Simulation summary

| Crystal | Symmetry | Case | Theory | Result | experiment |
|---|---|---|---|---|---|
| cobalt manganese niobium oxide CoMn2NbO6 | P1 | - | r²SCAN+rVV10 | calculated energy band gap 0.85 eV | - |
| Sb2CrO2S3 | I4/mmm | spins alternating (101) planes | PBEsol | density of states N(E) averaged over approximately EF ± 0.4 eV 0.480 states/eV per atom; largest atomic spin magnetic moment 2.543 Bohr magnetons; total energy with respect to the ferromagnetically initialized calculation 87.86 meV per Cr atom | - |
| intermetallic IrNiCu2 | C2/m | +1% biaxial strain parallel to (100) | PBEsol | density of states N(E) averaged over approximately EF ± 0.2 eV 1.049 states/eV per atom; average electron speed at the Fermi level 2.696 10⁵ m/s; strain energy per atom 3.582 meV/atom; mean in-plane stress (negative in compression) 4.528 GPa | - |
| LiRbGeF6 | P312 | +1% biaxial strain parallel to (11-20) | rSCAN | calculated energy band gap 7.11 eV | - |
| ordered Ga0.5In0.5N | P-3m1 | - | rev-vdW-DF2 | calculated energy band gap 0.30 eV | Ga0.5In0.5N (alloy, wurtzite, P63mc): band gap = 1.75 eV (film, 295 K, optical absorption) |
| CrHgO2 | R-3m | spins parallel | r2SCAN | mean atomic volume 13.3 Å³ per atom | - |
| Pt2SnS2Se4 | P3m1 | - | rev-vdW-DF2 | density of states N(E) averaged over approximately EF ± 0.2 eV 0.148 states/eV per atom | - |
| Bi2O2S | Pnnm | - | N12 | median optical excitation energy 4.187 eV | - |
| TiZrHfCo6Si6 | Fmm2 | - | r2SCAN | formation enthalpy -0.67 eV atom⁻¹ | - |
| Ag2CdZn3Ga2S8 | P1 | - | LDA | directionally averaged hole effective mass (harmonic mean) 0.446 mₑ | - |
| MgY3Rh3Zn2 | Amm2 | - | SCAN+rVV10 | calculated energy band gap 0.00 eV | - |
| Ni13CoIr2 | P4/mmm | - | r2SCAN | formation enthalpy 0.11 eV atom⁻¹ | - |